First-principles data

[DFT-PBE] CdZnSe2 in P3m1: volume = 26.5 A^3/atom
[LAK] In₃GaPAs₃ in Pmm2, +0.75% strain applied along the [100] axis: volume = 27.7 A^3/atom
[PBE+U] Li2Mn3SbO8 in P31c: volume = 10.9 A^3/atom
[rev-vdW-DF2] HfTe₂ in P3̄m1, -1% (0001) biaxial strain: volume = 30.7 A^3/atom
[DFT-PBEsol] Y₂InN₃ in I4/mmm: volume = 13.8 A^3/atom
[PET-OMat-S (machine-learned potential)] Mo₂CoS₄ in C2/m: volume = 15.3 A^3/atom; vs experimental value: volume = 15.82 Å³/atom (diffraction)
[PET-OMat-S (machine-learned potential)] W₂Te in P3̄m1: volume = 18.7 A^3/atom
[PET-MAD-S 1.6+D3(BJ) (machine-learned potential)] InGa₂Al₃N₆ in P3m1, -3% strain applied along the [0001] axis: volume = 11.3 A^3/atom
[rev-vdW-DF2] 1T-CrSe₂, -3% (0001) biaxial strain: volume = 19.3 A^3/atom
[DFT-PBEsol] Cs2SiF6 in Fm-3m: volume = 19.1 A^3/atom; vs experimental value: volume = 19.52 Å³/atom (diffraction)
[DFT-PBE] HfZr₂Ti₂N₅ in I4/mmm, -1.2% (110) biaxial strain: volume = 11.0 A^3/atom
[MACE-MPA-0 (machine-learned potential)] GeSiO₄ in Pmmm: volume = 8.9 A^3/atom
[DFT-r2SCAN] RuNiGe2 in Pmn21: volume = 14.1 A^3/atom
[PET-MAD-S 1.6 (machine-learned potential)] WMo₃N₄ in P3̄m1: volume = 10.0 A^3/atom
[DFT-PBEsol] Ag₂NiGeO₄ in Pmm2, +2% (001) biaxial strain: volume = 11.8 A^3/atom
[PET-MAD-S 1.6 (machine-learned potential)] zinc-blende SiGe: volume = 21.4 A^3/atom